Ga2PtAgTi2 (P-6m2, No. 187) was studied in r2SCAN meta-GGA, where its calculated band-gap energy equals 0.00 eV.
Within PET-MAD-S 1.6 (machine-learned potential), ordered CaZn2Si0.5Ge1.5 (Amm2, No. 38) (remark: doubtful: the cell and its end members may not have kept one structure) is found to have an energy of mixing ΔE_mix (reference states: CaZn2Si2 and CaZn2Ge2, both in space group I4/mmm) of 2.381 meV atom⁻¹.
Within GGA-PBEsol, MoW4Nb (C2/m, No. 12) (2 GPa) is found to have a volume per atom of 15.8 Å³/atom.
Within r2SCAN meta-GGA, orthorhombic yttrium indium oxide (+0.75% shear deformation between [001] and [010]) (remark: without LO-TO splitting) is found to have a maximum zone-center phonon frequency (no LO-TO splitting) of 630 1/cm. Experimentally, unstrained YInO3 (P63cm) has a highest zone-centre phonon of 611 cm⁻¹ (powder, 295 K, Raman).
Within optPBE-vdW, barium azide (BaN6) (Fddd, No. 70) (remark: without LO-TO splitting) is found to have a maximum zone-center phonon frequency (no LO-TO splitting) of 2154 1/cm.
SrCaBr2 (R-3m) (+3% uniaxial strain along [1-100], other dimensions held) was studied in HSE06 hybrid DFT, where its density of states N(E) averaged over approximately EF ± 0.2 eV equals 0.291 states/eV per atom, its mean magnitude of the group velocity on the Fermi surface equals 4.774 10⁵ m/s, its strain energy per atom equals 2.505 meV atom⁻¹ and its axial stress under uniaxial loading (tensile positive) equals 0.622 GPa.
Within AM05, InN (F-43m) (+0.8% biaxial strain in the (001) plane) is found to have a strain energy per atom of 0.838 meV atom⁻¹ and a mean biaxial stress (tension positive) of 1.027 GPa.
SnGa2Ni2 (P-3m1, No. 164) was studied in r2SCAN meta-GGA, where its unit cell dimension a equals 4.247 Å, its cell parameter along the c axis equals 4.858 Å, its calculated density equals 8.216 g cm⁻³, its mean nearest-neighbour (NN) spacing equals 2.408 Å, its smallest first-neighbour distance of nickel equals 2.371 Å and its longest center-to-vertex distance in the Ni coordination polyhedron equals 2.833 Å.